At the HSEsol level, an ultrathin sheet of GaSb<sub>3</sub>SeTe<sub>5</sub> (remark: doubtful) shows an electron affinity of 4.61 eV.
According to GW (G0W0@LDA), cubic ZrO2 (Fm-3m) (at 3 GPa) has a calculated smallest direct gap of 5.415 eV. When ZrO2 (monoclinic, P21/c) at ambient pressure is measured, the smallest direct gap is 5.3 eV (electron energy loss spectroscopy).
At the MACE-MPA-0 (machine-learned potential) level, PtFe<sub>5</sub> (Cmmm) shows an energy of formation of -0.04 eV per atom.
According to DFT (PBEsol), Cs<sub>2</sub>S<sub>3</sub> (Cmc2<sub>1</sub>) has a calculated band gap of 1.29 eV.